DFT results

TiSrSb (space group I4/mmm, #139), +1% (110) biaxial strain by HSE06 -> computed VBM–CBM gap 0.0 eV
HfNb3CN3 (space group Pm-3m) by HSEsol -> computed VBM–CBM gap 0.0 eV
MgAs2 (space group I4122, #98), pressure: 2 GPa by HSE06 -> computed VBM–CBM gap 1.5 eV
Ge6STe5 (space group C2/m, #12) by r2SCAN (remark: doubtful: the gap is so narrow that the bands may be crossed or inverted) -> computed VBM–CBM gap 0.1 eV
PdTeIBr (space group P21/m, #11) by GAM (remark: doubtful: the gap is so narrow that the bands may be crossed or inverted) -> computed VBM–CBM gap 0.1 eV
Au3Ru (space group P-6m2, #187) by BEEF-vdW -> computed VBM–CBM gap 0.0 eV
ordered HgBr1.5I0.5 (space group Cm, #8), pressure: 2 GPa by DD-r2SCANH -> computed VBM–CBM gap 3.1 eV
BaSrBiBr (space group R-3m) by r2SCAN -> computed VBM–CBM gap 2.1 eV
NbScO4 (space group Pnc2, #30) by evGW@r2SCAN -> computed VBM–CBM gap 5.9 eV [measured: NbScO4 (monoclinic wolframite-type, P2/c): band gap = 4.8 eV (powder, UV-vis diffuse reflectance)]
SrSi2 (space group P63mc, #186), lattice parameters set to BaSi2 values by HISS+SOC -> computed VBM–CBM gap 0.0 eV [measured: unstrained SrSi2 (P4332): band gap = 0.04 eV (polycrystal, electrical transport)]
SnPb2MgTeS3 (space group Pm, #6) by LDA (VWN) -> computed VBM–CBM gap 0.3 eV
Tl3RbSi2Se6 (space group P1, #1) by DD-r2SCANH -> computed VBM–CBM gap 2.9 eV
CO2 (space group R-3m, #166), pressure: 6 GPa by HSE06+D3 -> computed VBM–CBM gap 8.8 eV
ordered LiGaSe1.5Te0.5 (space group C2, #5) by optB88-vdW -> computed VBM–CBM gap 1.9 eV
YAu5 (space group P-62m) by HISS -> computed VBM–CBM gap 0.0 eV
InCo2B2 (space group Cmmm, #65) by r2SCAN -> computed VBM–CBM gap 0.0 eV
BiAuSr2O6 (space group C2/m, #12), -0.8% (010) biaxial strain by HISS -> computed VBM–CBM gap 3.7 eV
SnBi2CaO6 (space group R3, #146), pressure: 6 GPa by HSE06 -> computed VBM–CBM gap 4.2 eV
Al5PBi2Sb2 (space group R3m, #160), +1.6% (0001) biaxial strain by HSE06 -> computed VBM–CBM gap 0.4 eV
α-AgGaO2 (space group R-3m), +1.5% shear strain between [11-20] and [0001] by DD-PBE0 -> computed VBM–CBM gap 2.1 eV [measured: unstrained AgGaO2 (α, delafossite, R-3m): band gap = 2.38 eV]
Ga6PdY (space group P4/mmm, #123) by HSEsol -> computed VBM–CBM gap 0.0 eV
Cs4H3F (space group I4/mmm, #139) by DD-r2SCANH+SOC -> computed VBM–CBM gap 4.9 eV
GaAu3Ca2 (space group Pmm2, #25), lattice parameters set to Ba2Au3Ga values by HSE06 -> computed VBM–CBM gap 0.0 eV
beta-TeO3, -0.8% (10-10) biaxial strain by HSE06 -> computed VBM–CBM gap 3.0 eV [measured: unstrained TeO3 (R-3c): band gap = 3.1 eV (reanalysis of a published diffuse reflectance spectrum)]
Ta2PtPd (space group Cmmm), +0.5% biaxial strain in the (001) plane by PBEsol -> computed VBM–CBM gap 0.0 eV
TiSiC2 (space group P-4m2, #115) by evGW0@r2SCAN -> computed VBM–CBM gap 1.0 eV
rock-salt NaF (space group Fm-3m), +3% biaxial strain in the (111) plane, other dimensions held by HSEsol -> computed VBM–CBM gap 8.2 eV [measured: unstrained NaF (Fm-3m): band gap = 11.5 eV]
AlGa2NP2 (space group I-4m2, #119), -1.2% (001) biaxial strain by SCAN0 -> computed VBM–CBM gap 2.3 eV
ZnSiN2 (space group R3m, #160) by BLYP+D3(BJ) -> computed VBM–CBM gap 0.8 eV
LiTiPdTl (space group F-43m), on the lattice of LiTiPdAl by HSE06 -> computed VBM–CBM gap 1.0 eV
HgSr2O2Cl2 (space group C2/m, #12), +1% (001) biaxial strain by AM05 -> computed VBM–CBM gap 3.4 eV
SbNO (space group I212121, #24) by BEEF-vdW -> computed VBM–CBM gap 1.0 eV